First-principles data

Compound & Space group & System & lab value & Functional & Remark & Result \\
\hline
(001)-oriented FeSeS surface & P2$_{1}$3, no. 198 & 8.3 Å thick layer & - & HSE12 & - & theoretical E$_{g}$^dir 3.127 eV \\
(101)-oriented PbCsCl$_{2}$Br surface & P4/mbm, no. 127 & 9.4 Å thick layer & bulk PbCsCl2Br (alloy, Pnma): band gap = 2.88 eV & N12-SX & - & theoretical E$_{g}$ 4.1 eV \\
CaMg2Au2 & P4/mmm & neutral Au-on-Ca antisite, 30-atom cell, from the pure elements & - & DFT-PBEsol & doubtful: the cell's symmetry or starting geometry may have kept it from a lower structure & formation energy E$_{f}$ 2.6 eV \\
Ga3Al3P4As2 & Cm & neutral P-on-Al antisite (next to 1 As and 3 P), 36-atom cell & - & DD-r²SCANH & - & theoretical widest band gap in the vicinity of the Fermi level 0.890 eV; theoretical ε(lowest unoccupied) − ε(highest occupied) 0.890 eV \\
GaFe & R-3m, no. 166 & Ru dopant on a Fe site (site 1 of 3), 1 of 13 replaced & - & vdW-DF2 & doubtful & cell spin magnetic moment 22.95 μ_B \\
Hf6Ir5Rh & P-1 & neutral Hf interstitial, 24-atom cell & - & r²SCAN+SOC & - & average DOS within approximately ±0.4 eV of the Fermi level 0.482 states/eV per atom \\
CoIrCaSi$_{2}$ & I-4m2, no. 119 & - & - & DFT-HSE06 & - & theoretical E$_{g}$ 0.0 eV \\
IrMgO$_{4}$ & Pnc2, no. 30 & P dopant on an O site (next to 2 Ir and 1 Mg), 1 of 16 replaced & - & r²SCAN+rVV10 & doubtful: it includes the strain energy of another functional's geometry & substitutional energy 1.5 eV \\
ScPS$_{4}$ & - & nanosheet & - & DFT-PBEsol & - & VBM depth below vacuum 6.5 eV \\
AlB2-type YB2 & P6/mmm & Ca substituting for Y, 1 in 8 & - & TM & - & substitutional energy 1.7 eV \\
TiZrBa$_{2}$O$_{6}$ & Fm-3m, no. 225 & vanadium dopant on a Ti site, 1 of 4 replaced & - & PBEsol+DMFT & - & maximum PM-phase persistent d-shell moment 0.969 μ_B; largest instantaneous d-electron local moment 1.530 μ_B \\
(10-10)-oriented Rh$_{3}$Y$_{2}$Mg surface & P-3m1, no. 164 & 12.1 Å thick layer & - & PET-OMat-S (machine-learned potential) & - & E$_{surf}$ 1.4 J/m^2 \\
Sn$_{2}$AsTe & P-3m1, no. 164 & Cl dopant on a Te site (site 2 of 2), 1 of 9 replaced & - & N12 & - & average DOS within approximately ±0.4 eV of the Fermi level 0.440 states/eV per atom \\
(110)-oriented ZnAg$_{2}$F$_{5}$ surface & Cmcm, no. 63 & 8.0 Å thick layer & - & DFT-PBEsol & - & work function φ 6.6 eV \\
SnVZrSe$_{6}$ & Cm, no. 8 & nanosheet, thickness of 2 layers & - & r²SCAN+D3(BJ) & - & magnetization M 0.1 Bohr magnetons per atom \\
BaScAgS2Se & Cmcm & - & - & DFT-PBEsol & - & hole effective mass (harmonic mean over directions) 0.493 m₀; Voigt–Reuss–Hill shear modulus 17.11 GPa; Young's modulus E in the Hill approximation 46.53 GPa; Voigt-Reuss-Hill Poisson ratio ν$_{VRH}$ 0.360; polycrystalline longitudinal elastic wave velocity v$_{l}$ 3.871 km/s \\
beta-TeO$_{3}$ & - & - & optical gap = 3.1 eV (at an unstated temperature, by diffuse reflectance) & TASK & - & theoretical widest band gap in the vicinity of the Fermi level 2.318 eV; theoretical ε(lowest unoccupied) − ε(highest occupied) 2.318 eV \\
(110)-oriented SnCa$_{3}$Se$_{4}$ surface & P4/mmm, no. 123 & 14.7 Å thick layer & - & DFT-HSE06 & - & theoretical E$_{g}$ 1.1 eV \\
SnCo$_{2}$Mn & P4/mmm, no. 123 & neutral Co antisite on the Mn site, simulation box of 32 atoms & - & r²SCAN+rVV10 & - & average DOS within approximately ±0.4 eV of the Fermi level 0.614 states/eV per atom; near-E$_{F}$ spin polarization -12.45 %; cell spin magnetic moment 42.17 μ_B; largest local magnetic moment (spin contribution) 3.561 μ_B \\
GeSi7 & R3m & Al substituting for Si (site 12 of 14), 1 in 42 & - & DFT-r2SCAN & doubtful & substitutional energy 0.8 eV \\
AlZnIr$_{2}$ & P4/mmm, no. 123 & neutral Al antisite on the Zn site, 32 atoms per supercell, pure elements as reference & - & PET-MAD-S 1.6 (machine-learned potential) & - & formation energy E$_{f}$ -1.8 eV \\
Gd6MoO12 & R-3 & N substituting for O (next to 4 Gd), 8.33% N & - & WC & - & cell spin magnetic moment 42.98 μ_B; largest local magnetic moment (spin contribution) 6.891 μ_B \\
Ag$_{2}$TeI$_{6}$ & R-3, no. 148 & - & - & PBEsol+D3 & - & elastic modulus C$_{33}$ 33.24 GPa; elastic modulus C$_{44}$ 11.67 GPa; Voigt-Reuss-Hill Poisson ratio ν$_{VRH}$ 0.310 \\
GeSi$_{5}$ & Cc, no. 9 & B dopant on a Si site (site 3 of 5), 1 of 60 replaced & - & DFT-HSE06 & - & theoretical widest band gap in the vicinity of the Fermi level 1.036 eV; theoretical ε(lowest unoccupied) − ε(highest occupied) 0.000 eV \\
Hf$_{2}$MgO$_{5}$ & Cmcm, no. 63 & - & - & DFT-PBEsol & - & theoretical E$_{g}$ 4.8 eV \\
ZnMgTe$_{2}$ & Pna2$_{1}$, no. 33 & - & - & DFT-HSE06 & - & lattice parameter along the a axis 7.704 angstrom; unit cell dimension b 8.932 angstrom; c 7.296 angstrom; crystallographic density D$_{x}$ 4.563 g cm⁻³; average nearest-neighbor distance ⟨d$_{NN}$⟩ 2.697 angstrom; smallest interatomic separation 2.664 angstrom \\
TaAu5 & - & (10-10) film, about 13 Å thick ({11-20} on the underlying hexagonal axes) & - & DFT-PBEsol & - & average DOS within approximately ±0.2 eV of the Fermi level 0.587 states/eV per atom \\
(100)-oriented Cu$_{2}$CoZr surface & I4/mmm, no. 139 & 7.2 Å thick layer & - & DFT-PBEsol & - & average DOS within approximately ±0.2 eV of the Fermi level 0.758 states/eV per atom \\
GaInSe$_{3}$ & C2/m, no. 12 & Hg dopant on a Ga site, 1 of 6 replaced & - & r²SCAN+D3(BJ) & doubtful: the moment doesn't fit the electron count, so bands are partly filled on this k-mesh & cell spin magnetic moment 0.561 μ_B; largest local magnetic moment (spin contribution) 0.114 μ_B \\
Ca2MnSbO6 & C2/m & - & - & PBEsol+DMFT & not the ground state & maximum PM-phase persistent d-shell moment 3.888 μ_B; largest instantaneous d-electron local moment 3.967 μ_B \\
Ni$_{2}$SrSi$_{2}$N & I4/mmm, no. 139 & Ca dopant on a Sr site, 1 of 5 replaced & - & DFT-PBEsol & - & average DOS within approximately ±0.4 eV of the Fermi level 0.344 states/eV per atom \\
Pd5Zn2Si & Pbam & In substituting for Zn, 1 in 8 & - & HISS & - & average DOS within approximately ±0.4 eV of the Fermi level 0.226 states/eV per atom \\